Computed values

- CuPtAl$_2$ (Cmmm), on the lattice of IrPtAl2: HSEsol N(E) within ~0.2 eV of E$_F$ 0.224 states/eV per atom, Fermi-surface average of v$_F$ 9.621 10⁵ m/s
- AuBi$_3$O$_6$ (P2/m): DFT-r2SCAN (remark: without LO-TO splitting) maximum zone-center phonon frequency (no LO-TO splitting) 602 cm^-1
- ZrSi2 (Cmcm), -1% biaxial strain in the (001) plane: DFT-r2SCAN lattice constant a 3.651 Å, length of lattice vector b 14.71 Å, c-axis length 3.686 Å, ρ 4.943 g/cm3, mean distance to the closest neighbouring atom 2.566 Å, shortest bond length from Zr to its first coordination sphere 2.712 Å; vs experimental value: ZrSi2 (Cmcm): a = 3.72, b = 14.76, c = 3.67 Å (diffraction, on the paper's own axes); unstrained ZrSi2 (C49, Cmcm): density 4.878 g/cm³ (X-ray)
- ordered Cu$_2$Sn$_{0.5}$Si$_{0.5}$S$_3$ (Cm): DFT-PBEsol formation energy per atom -0.42 eV atom⁻¹
- HfVSi$_2$O$_7$ (C2): DFT-HSE06 (remark: without LO-TO splitting) maximum zone-center phonon frequency (no LO-TO splitting) 1191 cm^-1
- Ta$_2$W$_2$Ti (C2/m): PET-MAD-S 1.6 (machine-learned potential) G$_{Hill}$ 55.04 GPa, modulus of elasticity (Hill average) 148.2 GPa, Poisson's ratio from the Hill-averaged bulk and shear moduli 0.346, v$_L$ (polycrystal) 3.911 km s⁻¹, speed of sound (shear waves, polycrystal) 1.898 km s⁻¹, elastic-constant Debye temperature T$_D$ 247.4 K
- RbGeH3 (P21/m): DFT-r2SCAN (remark: doubtful: two programs disagree under PBEsol) average electron effective mass 0.63 m_0
- ordered CuAl$_{0.5}$Ga$_{0.5}$O$_2$ (P$\bar{3}$m1), 1 + 1 superlattice: TASK average electron effective mass 0.60 m_0
- LaScPt2 (Amm2), on the lattice of LaYPt2: DFT-HSE06 (remark: without LO-TO splitting) maximum zone-center phonon frequency (no LO-TO splitting) 156 cm^-1
- Pb2FeO2F2 (I4/mmm): DFT-r2SCAN cell volume per atom 15.5 Å³ per atom
- Sr2SnO4 (Cmce), at 2.5 GPa: AM05 cell volume per atom 14.6 Å³ per atom
- TaCuGa$_2$ (P4/mmm): MS1 cell volume per atom 14.4 Å³ per atom
- Sn$_2$Ge$_3$Se$_6$ (C2): DFT-PBEsol formation energy per atom -0.29 eV atom⁻¹
- SrBi$_2$Sc$_2$O$_7$ (R32): DFT-HSE06 calculated smallest direct gap 4.932 eV
- TaV$_2$N$_3$ (P4/mmm), on the lattice of TaNb2N3: MS1 net magnetic moment μ 0.31 μB/atom
- Ba$_3$CoO$_6$ (C2/m): HSE12s net magnetic moment μ 0.30 μB/atom
- RbAgSe (P6$_3$/mmc): PET-OMat-S+D3(BJ) (machine-learned potential) lowest optical-branch frequency at the BZ center (negative for an imaginary mode) 43.72 cm^-1
- RhAsS (P213): DFT-HSE06 calculated band gap 1.93 eV; vs experimental value: RhAsS (phase not stated): band gap 1.2 eV
- CsAgTe (P4/nmm): BEEF-vdW (remark: doubtful) directionally averaged hole effective mass (harmonic mean) 0.613 m_0
- Lu$_4$Ir$_2$AgAuC$_2$ (I4/mmm), +2.25% shear strain between [100] and [001]: MACE-MPA-0 (machine-learned potential) strain-induced change in total energy 1.042 meV/atom, tangential stress 0.820 GPa
- Mo$_2$RuNi (Pmm2): DFT-r2SCAN cell volume per atom 13.8 Å³ per atom
- In$_2$GeS (I$\bar{4}$2d): HISS calculated band gap 1.02 eV
- Ga2Si2O7 (C2/m): PBEsol+D3 calculated band gap 3.58 eV
- Na$_2$CsNbO$_4$ (I$\bar{4}$2m), -3% biaxial strain in the (001) plane: PET-OMAD-S (machine-learned potential) lowest optical-branch frequency at the BZ center (negative for an imaginary mode) 80.60 cm^-1
- ordered Sr$_{0.5}$Ca$_{0.5}$Cu (Amm2): DFT-r2SCAN calculated band gap 0.00 eV
- CoAu3 (P4/mmm): AM05 (remark: not the ground state) calculated band gap 0.00 eV
- InHfF$_5$ (Imm2): DFT-PBEsol (remark: doubtful: the cell may not be fully relaxed) lowest optical-branch frequency at the BZ center (negative for an imaginary mode) -25.53 cm^-1
- ordered Ga$_{0.8}$In$_{0.2}$ (C2/m): BLYP (remark: doubtful: it relaxed to a cell whose proportions differ from the given one's by over 8%) formation energy per atom 0.00 eV atom⁻¹
- EuNiZnAl2 (Fmm2): DFT-PBEsol net magnetic moment μ 1.37 μB/atom
- Mn$_3$FeNi$_2$ (P4/mmm): SevenNet-l3i5 (machine-learned potential) (remark: doubtful: it relaxed to a cell whose proportions differ from the given one's by over 8%; without LO-TO splitting) maximum zone-center phonon frequency (no LO-TO splitting) 280 cm^-1
- Sn$_3$Se$_4$TeS (Cm): r2SCAN+rVV10 (remark: doubtful) directionally averaged hole effective mass (harmonic mean) 0.554 m_0
- InAlS$_3$ (R32): PET-OMAD-S (machine-learned potential) lowest optical-branch frequency at the BZ center (negative for an imaginary mode) 87.34 cm^-1